Q: What does r²SCAN+U give for CuCdO2 in Cmme?
A: The shear modulus is 46 GPa and the Young's modulus is 125 GPa.

Task: estimate the r²SCAN result for CdTlAs in R-3m.
Answer: shear modulus 14 GPa and Young's modulus 35 GPa

Q: What does r²SCAN give for monoclinic K2Ba10Ca2Ni7O27 in No. 5?
A: The shear modulus is 49 GPa and the Young's modulus is 127 GPa.

In the lab, Ge (Fd-3m) shows a shear modulus of 52 GPa (300 K) and a Young's modulus of 131.6 GPa (isotropic aggregate from single-crystal data).
Task: estimate the r²SCAN result for ST12 Ge.
Answer: shear modulus 55 GPa and Young's modulus 127 GPa

As measured, SrVO3 (Pm-3m) has a shear modulus of 90 GPa and a Young's modulus of 224 GPa.
Task: estimate the r²SCAN result for cubic SrVO3 in Pm-3m.
Answer: shear modulus 114 GPa and Young's modulus 288 GPa

Q: What does r²SCAN+U give for NiAl3O4(OH)4 in P-1?
A: The shear modulus is 101 GPa and the Young's modulus is 246 GPa.

Q: What does r²SCAN give for CrFeAl in P3m1?
A: The shear modulus is 74 GPa and the Young's modulus is 167 GPa.

Q: What does r²SCAN+rVV10 give for Pt2InSb in P-6m2?
A: The shear modulus is 46.6 GPa and the Young's modulus is 126 GPa.

Q: What does r²SCAN+U give for triclinic CaFe2(CO3)4 in No. 2?
A: The shear modulus is 38 GPa and the Young's modulus is 96 GPa.

Q: What does r²SCAN+U give for SrFe4O7 in P63/m?
A: The shear modulus is 52 GPa and the Young's modulus is 138 GPa.

Q: What does r²SCAN+U give for NaMg6NiO8 in I4/mmm?
A: The shear modulus is 112 GPa and the Young's modulus is 273 GPa.

Task: estimate the r²SCAN result for hexagonal ScCrC2 in No. 194.
Answer: shear modulus 140 GPa and Young's modulus 338 GPa

Task: estimate the r²SCAN result for triclinic LiLa2V3O6(CO3)2 in No. 2.
Answer: shear modulus 38 GPa and Young's modulus 99 GPa

Task: estimate the r²SCAN result for orthorhombic Cr2BC in No. 63.
Answer: shear modulus 193 GPa and Young's modulus 468 GPa

Q: What does r²SCAN+rVV10 give for patronite VS4 in No. 15?
A: The shear modulus is 11 GPa and the Young's modulus is 29 GPa.

Task: estimate the r²SCAN result for tetragonal Ba2V3CrAs4 in No. 132.
Answer: shear modulus 34 GPa and Young's modulus 85 GPa

Q: What does r²SCAN give for orthorhombic Fe3Pd2Pt in No. 65?
A: The shear modulus is 79 GPa and the Young's modulus is 209 GPa.

Task: estimate the r²SCAN result for LuCoC in P4/mmm.
Answer: shear modulus 83 GPa and Young's modulus 209 GPa

Task: estimate the r²SCAN+rVV10 result for γ-In2Se3 in P61.
Answer: shear modulus 14 GPa and Young's modulus 35 GPa

Task: estimate the r²SCAN result for cubic Cm2Zr2O7 in No. 227.
Answer: shear modulus 92 GPa and Young's modulus 234 GPa

Task: estimate the r²SCAN result for tetragonal Ti5V2N8 in No. 139.
Answer: shear modulus 191 GPa and Young's modulus 459 GPa

Task: estimate the r²SCAN result for C15 CeNi2.
Answer: shear modulus 44 GPa and Young's modulus 119 GPa

Q: What does r²SCAN give for trigonal ScZr4Ti3Fe16 in No. 156?
A: The shear modulus is 83 GPa and the Young's modulus is 208 GPa.

Q: What does r²SCAN give for tetragonal Mn3PdGa8 in No. 123?
A: The shear modulus is 49 GPa and the Young's modulus is 124 GPa.